HSE06 run on MoO3-II in P21/m, +3% uniaxial strain along [100] finished: computed minimum direct energy gap = 4.543 eV; vs experiment: MoO3 (orthorhombic alpha-MoO3, Pnma): smallest direct gap = 3.2 eV (nanostructure, diffuse reflectance spectroscopy)
PBEsol+D3 run on Cs2Rb2HgSb2 in R-3m, +1% biaxial strain in the (0001) plane finished: computed bandgap energy = 0.72 eV
MACE-MPA-0 (machine-learned potential) run on La2FeRhGe4 in Amm2, +0.75% biaxial strain in the (010) plane finished: mean atomic volume = 20.7 Å^3/atom
HSE06 run on MgCd5S3Te3 in P3m1 finished: computed bandgap energy = 0.97 eV
PBEsol run on GeSc2Se4 in P1, P1 order with 50% unlike pairs finished: ΔEf = -1.27 eV per atom
PBEsol run on AuC2GeHf4 in P-6m2, +3% biaxial strain in the (0001) plane finished: mean atomic volume = 16.4 Å^3/atom
optPBE-vdW run on 2H-NbS2 in P63/mmc finished: computed bandgap energy = 0.00 eV; vs experiment: band gap = 0 eV (a metal, no gap)
PET-OMAD-S (machine-learned potential) run on Cd4SeTe4Zn in I-4m2 finished: Voigt–Reuss–Hill shear modulus = 15.68 GPa, Young's modulus (Voigt–Reuss–Hill average) = 41.97 GPa, elastic stiffness constant C11 = 68.92 GPa, elastic stiffness constant C12 = 24.08 GPa, elastic stiffness constant C13 = 36.79 GPa, elastic stiffness constant C33 = 56.62 GPa
HSE06 run on CaO8S2Sr in R-3, -0.8% uniaxial strain along [0001] finished: mean atomic volume = 13.1 Å^3/atom
PBEsol run on L12 FePt3, +0.8% biaxial strain in the (001) plane (remark: not the ground state) finished: mean atomic volume = 14.4 Å^3/atom; vs experiment: unstrained FePt3 (Pm-3m): volume = 14.42 Å³/atom (diffraction)
PBEsol run on CeCu2Si2 in I4/mmm finished: ΔEf = -0.60 eV per atom
optB88-vdW run on Ir2MgSn2 in Pmmn finished: mean atomic volume = 19.8 Å^3/atom
HSE06+D3(BJ) run on HS2V in R3m finished: computed minimum direct energy gap = 2.774 eV, harmonic mean of the directional hole effective masses = 2.174 m_0, Voigt–Reuss–Hill shear modulus = 50.73 GPa, Young's modulus (Voigt–Reuss–Hill average) = 124.0 GPa, elastic stiffness constant C11 = 267.1 GPa, elastic stiffness constant C12 = 81.02 GPa
WC run on CuNi2Sc3 in P-3m1 finished: density of states within about 0.4 eV of the Fermi energy = 0.728 states/eV per atom
HSE06 run on AgHfZn6 in P4/mmm (remark: doubtful: it includes the strain energy of another functional's geometry) finished: ΔEf = -0.09 eV per atom
LDA run on C14H12O8S4 in P-1, +1.2% uniaxial strain along [100] finished: computed minimum direct energy gap = 0.739 eV
r2SCAN run on PtYb in Pm-3m, -1.2% biaxial strain in the (111) plane finished: density = 15.20 g/cm^3
rVV10 run on C20H18 in C2, at 1.5 GPa finished: mean atomic volume = 8.0 Å^3/atom; vs experiment: C20H18 (C2) at ambient pressure: volume = 9.16 Å³/atom (130 K, diffraction)
PBEsol+SOC run on CCdMnSc2 in P4/mmm, on the lattice of Sc2MnAuC finished: maximum local spin moment = 0.099 μ_B, maximum absolute m_orb over all atomic sites = 0.002 μ_B
r2SCAN run on CoCu3Sc4 in Pmm2 finished: cell length a = 3.305 Å, lattice constant b = 4.264 Å, c-axis length = 9.730 Å, density = 5.200 g/cm^3, nearest-neighbor distance averaged over all atoms = 2.612 Å
r2SCAN+D3(BJ) run on Mo2ReS3Se3 in Cm finished: cell length a = 12.79 Å, lattice constant b = 3.225 Å, c-axis length = 9.827 Å, density = 6.830 g/cm^3, nearest-neighbor distance averaged over all atoms = 2.427 Å, conventional unit cell angle β = 121.4 deg
LDA run on S2Te2VW in P-6m2, spins ferromagnetic (remark: doubtful: it includes the strain energy of another functional's geometry) finished: ΔEf = -0.50 eV per atom
SevenNet-0 (machine-learned potential) run on N3VZr2 in Immm, -0.5% uniaxial strain along [100] finished: E(ε) − E(0) = 0.210 meV per atom, tension-positive uniaxial stress = -1.179 GPa
r2SCAN run on Ga2GeO6Zn in P4/mmm finished: density = 5.797 g/cm^3, nearest-neighbor distance averaged over all atoms = 1.967 Å, cell length a = 3.675 Å, c-axis length = 7.919 Å, mean Ga-site bond distance (CN = 12) = 2.690 Å
PBEsol run on LuNb2ScSi2 in Ima2 finished: density of states within about 0.4 eV of the Fermi energy = 0.722 states/eV per atom, Voigt–Reuss–Hill shear modulus = 60.75 GPa, Young's modulus (Voigt–Reuss–Hill average) = 156.4 GPa, largest normal-mode wavenumber at the simulation cell's Brillouin-zone center = 337.0 cm⁻¹, Poisson's ratio (Voigt–Reuss–Hill average) = 0.287, speed of sound (longitudinal, polycrystalline) = 5.438 km/s
PBEsol run on BaO5V2 in C2/m finished: density of states within about 0.4 eV of the Fermi energy = 0.543 states/eV per atom, spin polarization P close to the Fermi level = 49.26 %, maximum local spin moment = 0.961 μ_B
PBEsol run on Pt5Ta3 in Cmmm finished: density = 20.08 g/cm^3, nearest-neighbor distance averaged over all atoms = 2.774 Å, cell length a = 7.947 Å, lattice constant b = 8.063 Å, c-axis length = 3.920 Å, mean Pt-site bond distance (CN = 12) = 2.811 Å
r2SCAN run on Ba2Mg2Sb3 in C2/m, +0.5% uniaxial strain along [001] finished: mean atomic volume = 34.7 Å^3/atom
r2SCAN run on As4HfPd4Zr2 in Pm, +1.5% uniaxial strain along [001] finished: E(ε) − E(0) = 2.031 meV per atom, tension-positive uniaxial stress = 2.417 GPa
r2SCAN+rVV10 run on Bi2Sb2Se3Te3 in R3m finished: cell length a = 4.221 Å, c-axis length = 60.21 Å, density = 6.869 g/cm^3, nearest-neighbor distance averaged over all atoms = 2.963 Å
HSE06 run on BeLi2Sn in F-43m finished: ΔEf = -0.20 eV per atom
r2SCAN run on BC3Ta3 in Imm2 finished: ΔEf = -0.20 eV per atom